Computed values

Formula  Symmetry  experiment  Functional  Remark  Highest zone-center phonon [cm⁻¹]
GeNb2O6  #15  -  r2SCAN  has imaginary modes; without LO-TO splitting  908
perrierite-type Ti5Sr4Si4O22  #12  -  r2SCAN  without LO-TO splitting  1107
Bi4O7  #2  -  r2SCAN  without LO-TO splitting  649
InLaO3  #185  -  r2SCAN  without LO-TO splitting  628
BaTe4O9  C2/c  -  r2SCAN  without LO-TO splitting  792
BN  P-6m2  BN (hexagonal, AA' stacking, P63/mmc): highest zone-centre phonon = 1367 cm⁻¹ (infrared spectroscopy)  r²SCAN+rVV10  without LO-TO splitting  1375
Ga2Sr5F16  #68  -  r2SCAN  without LO-TO splitting  585
FeMn2O5  #63  -  r²SCAN+U  has imaginary modes; without LO-TO splitting  766
TiNbO4  P21/c  -  r²SCAN+U  has imaginary modes; without LO-TO splitting  819
Ba5OS4  #79  -  r²SCAN+rVV10  without LO-TO splitting  253
Ti4Gd2O11  #15  -  r2SCAN  without LO-TO splitting  826
MoW2Te2S4  #156  -  r²SCAN+rVV10  has imaginary modes; without LO-TO splitting  423
V2Ba2OSe2F2  #139  -  r2SCAN  without LO-TO splitting  428
marcasite-type RuSb2  #58  -  r2SCAN  without LO-TO splitting  243
CuGdO3  #167  -  r2SCAN  without LO-TO splitting  612
RuCa2H6  #225  -  r2SCAN  without LO-TO splitting  1859
B19 MoRh  Pmma  -  r2SCAN  without LO-TO splitting  218
AuPtF6  #2  -  r2SCAN  without LO-TO splitting  628
ReBa2O5  #62  -  r2SCAN  without LO-TO splitting  799
EuIr4In2Ge4  I-42m  -  PBEsol+U  without LO-TO splitting  304
LaSiO3F  #190  -  r2SCAN  without LO-TO splitting  1145
AuAgK2Te2  #187  -  r²SCAN+rVV10  without LO-TO splitting  151
HgBaSe2  #26  -  r²SCAN+rVV10  without LO-TO splitting  240
CaAlGeF  P4/nmm  -  r2SCAN  without LO-TO splitting  365